Computed values

mBJ run on tetragonal HfVO4 (P-4m2) (remark: doubtful) finished: mean electron mass = 1.26 m_e
WC run on tetragonal Sr3HfZrO7 (I4mm), lattice fixed to that of Sr3HfTiO7 finished: mean electron mass = 0.48 m_e
DFT (PBE) run on monoclinic B3Al2As5 (C2) finished: mean electron mass = 0.36 m_e
DFT (PBEsol) run on cubic Rb2KBiF6 (Fm-3m) (remark: doubtful) finished: mean electron mass = 2.61 m_e
WC run on tetragonal Sn2ZrTiO6 (P4mm) (remark: doubtful) finished: mean electron mass = 0.90 m_e
DFT (PBEsol) run on AlAs (aluminium arsenide) finished: mean electron mass = 0.31 m_e; vs expt.: electron mass = 0.35 m_e (zincblende, 300 K)
PBE+D3 run on trigonal MgZn5O6 (P3m1), +2% biaxial (0001) strain at constant perpendicular cell length (remark: doubtful: the differences between the cells may be largely numerical noise or rounding) finished: mean electron mass = 0.19 m_e
rSCAN run on ScYN2 (P4/mmm) (remark: doubtful) finished: mean electron mass = 0.21 m_e
DFT-LDA run on α-gallia (R-3c) finished: mean electron mass = 0.23 m_e; vs expt.: Ga2O3 (alpha (corundum, rhombohedral), R-3c): electron mass = 0.316 m_e (film, along c, infrared ellipsometry)
DFT (PBEsol) run on anhydrite II (calcium sulphate), uniaxial strain ∥ [100]: +1.6% finished: mean electron mass = 0.53 m_e
r2SCAN+D3(BJ) run on tetragonal GaBP2 (P-4m2) finished: mean electron mass = 0.26 m_e
DFT (PBEsol) run on tetragonal PbCaSn2O6 (P4/mmm) finished: mean electron mass = 0.25 m_e
DFT (PBE) run on tetragonal Cs2SnPbCl6 (P4/mmm) finished: mean electron mass = 0.23 m_e
DFT (PBE) run on orthorhombic Cd2MgZnTe4 (Ama2) finished: mean electron mass = 0.10 m_e
DFT (PBEsol) run on trigonal ordered Ga0.5Al0.5P (P3m1) (remark: doubtful) finished: mean electron mass = 0.33 m_e
DFT (PBEsol) run on monoclinic MgCdW2O8 (P2) finished: mean electron mass = 2.35 m_e